PBE run on CdPbSTe (space group Pmmn) finished: density = 7.152 g/cm³, mean distance to the nearest neighbour = 2.898 Å, lattice constant a = 4.286 Å, lattice constant b = 6.025 Å, lattice constant c = 8.617 Å, mean distance from the Cd site to its 6 nearest neighbours = 2.984 Å
PBE run on dhcp Pd finished: density = 11.51 g/cm³, mean distance to the nearest neighbour = 2.779 Å, lattice constant a = 2.779 Å, lattice constant c = 9.177 Å, mean distance from the Pd site to its 12 nearest neighbours = 2.790 Å; vs observed: Pd (Fm-3m): density 12.02 g/cm³ (at STP)
PBE run on Cu3Au-type Ir3Nb finished: density = 18.44 g/cm³, mean distance to the nearest neighbour = 2.773 Å, lattice constant a = 3.921 Å, mean distance from the Nb site to its 12 nearest neighbours = 2.773 Å; vs observed: density 18.8 g/cm³ (L12), a = 3.893 Å (diffraction)
PBE run on GaIn2O6Y (space group R3) finished: density = 6.331 g/cm³, mean distance to the nearest neighbour = 2.084 Å, lattice constant a = 5.498 Å, lattice constant c = 14.56 Å, mean distance from the Y site to its 6 nearest neighbours = 2.295 Å
PBE run on Se5Ta2 (space group Cmmm) finished: density = 6.236 g/cm³, mean distance to the nearest neighbour = 2.517 Å, lattice constant a = 5.165 Å, lattice constant b = 15.58 Å, lattice constant c = 5.006 Å, mean distance from the Se site to its first shell of neighbours = 2.555 Å
PBE+D3(BJ) run on Se2Ta (space group R-3m) finished: density = 8.735 g/cm³, mean distance to the nearest neighbour = 2.596 Å, lattice constant a = 3.431 Å, lattice constant c = 18.95 Å, mean distance from the Se site to its 3 nearest neighbours = 2.596 Å; vs observed: density 8.593 g/cm³ (CdCl2 type, powder, X-ray density), a = 3.428, c = 19.1 Å (3R, phase reported at Ta excess x 0.03-0.25)
PBEsol run on PbSnOBr2 (space group Immm) finished: density = 6.623 g/cm³, mean distance to the nearest neighbour = 2.569 Å, lattice constant a = 5.690 Å, lattice constant b = 9.404 Å, lattice constant c = 9.405 Å, mean distance from the Br site to its 4 nearest neighbours = 3.185 Å
PBE+D3(BJ) run on ordered NbS1.5Se0.5 (space group P-6m2), P-6m2 site ordering, fraction of unlike pairs = 20% finished: density = 5.174 g/cm³, mean distance to the nearest neighbour = 2.486 Å, lattice constant a = 3.334 Å, lattice constant c = 24.07 Å
PBE+D3(BJ) run on Ti2SSe3 (space group P3m1) finished: density = 5.071 g/cm³, mean distance to the nearest neighbour = 2.495 Å, lattice constant a = 3.447 Å, lattice constant c = 11.61 Å, mean distance from the Ti site to its 6 nearest neighbours = 2.508 Å
rev-vdW-DF2 run on Hf2Si4C3Ge3 (space group P3m1) finished: density = 6.198 g/cm³, mean distance to the nearest neighbour = 2.122 Å, lattice constant a = 3.305 Å, lattice constant c = 20.49 Å, mean distance from the Hf site to its first shell of neighbours = 2.267 Å
PBEsol run on AlInN4Y2 (space group P3m1), P3m1 site ordering, fraction of unlike pairs = 30% finished: density = 5.074 g/cm³, mean distance to the nearest neighbour = 2.087 Å, lattice constant a = 3.574 Å, lattice constant c = 22.22 Å
PBEsol run on ordered SnSe0.5Te0.5 (space group P4/mmm) finished: density = 6.393 g/cm³, mean distance to the nearest neighbour = 3.066 Å, lattice constant a = 4.336 Å, lattice constant c = 6.134 Å, mean distance from the Sn site to its 6 nearest neighbours = 3.066 Å
r2SCAN run on HfO8Si2Sn (space group Imm2) finished: density = 6.627 g/cm³, mean distance to the nearest neighbour = 1.806 Å, lattice constant a = 6.345 Å, lattice constant b = 6.409 Å, lattice constant c = 5.933 Å, mean distance from the Hf site to its 6 nearest neighbours = 2.042 Å
r2SCAN run on LaTaO4 (space group P2/c) finished: density = 7.691 g/cm³, mean distance to the nearest neighbour = 2.007 Å, lattice constant a = 5.321 Å, lattice constant b = 5.718 Å, lattice constant c = 5.485 Å, β of the conventional cell = 96.63 °
PBEsol run on AlO3V (space group Pnma) finished: density = 4.744 g/cm³, mean distance to the nearest neighbour = 1.902 Å, lattice constant a = 5.154 Å, lattice constant b = 6.900 Å, lattice constant c = 4.957 Å, shortest distance from V to another atom = 1.957 Å
PBEsol run on Ag2Co3 (space group R-3m) finished: density = 10.01 g/cm³, mean distance to the nearest neighbour = 2.504 Å, lattice constant a = 2.646 Å, lattice constant c = 32.22 Å, mean distance from the Co site to its 12 nearest neighbours = 2.581 Å
PBEsol run on AuCoIn (space group P63/mmc) finished: density = 13.10 g/cm³, mean distance to the nearest neighbour = 2.626 Å, lattice constant a = 4.448 Å, lattice constant c = 5.485 Å, mean distance from the Co site to its 11 nearest neighbours = 2.787 Å
PBEsol run on CN2NbTi2 (space group Imm2) finished: density = 6.378 g/cm³, mean distance to the nearest neighbour = 2.114 Å, lattice constant a = 3.039 Å, lattice constant b = 4.285 Å, lattice constant c = 9.145 Å, mean distance from the Nb site to its 6 nearest neighbours = 2.173 Å
PBEsol run on Tl2Te5 (space group I4/m) finished: density = 7.395 g/cm³, mean distance to the nearest neighbour = 2.923 Å, lattice constant a = 7.968 Å, lattice constant c = 7.404 Å, mean distance from the Tl site to its 4 nearest neighbours = 2.908 Å
PBEsol run on F6KNb (space group P4_2/mcm) finished: density = 3.026 g/cm³, mean distance to the nearest neighbour = 1.993 Å, lattice constant a = 5.261 Å, lattice constant c = 9.754 Å, mean distance from the Nb site to its 6 nearest neighbours = 1.905 Å
PBE run on LiNaO6Ta2 (space group R3) finished: density = 6.931 g/cm³, mean distance to the nearest neighbour = 2.001 Å, lattice constant a = 5.398 Å, lattice constant c = 13.89 Å, mean distance from the Na site to its 12 nearest neighbours = 2.787 Å
PBEsol run on ordered In0.25Ga0.75P (space group Amm2) finished: density = 4.348 g/cm³, mean distance to the nearest neighbour = 2.377 Å, lattice constant a = 3.921 Å, lattice constant b = 7.852 Å, lattice constant c = 11.11 Å, mean distance from the P site to its 4 nearest neighbours = 2.405 Å
PBE run on Al3La2LuO9 (space group Cmmm) finished: density = 7.040 g/cm³, mean distance to the nearest neighbour = 2.024 Å, lattice constant a = 5.328 Å, lattice constant b = 15.95 Å, lattice constant c = 3.762 Å, mean distance from the Lu site to its 12 nearest neighbours = 2.623 Å
PBE run on LiMo6S8 (space group R-3) finished: density = 5.059 g/cm³, mean distance to the nearest neighbour = 2.426 Å, lattice constant a = 9.365 Å, lattice constant c = 10.88 Å, mean distance from the Li site to its 2 nearest neighbours = 2.406 Å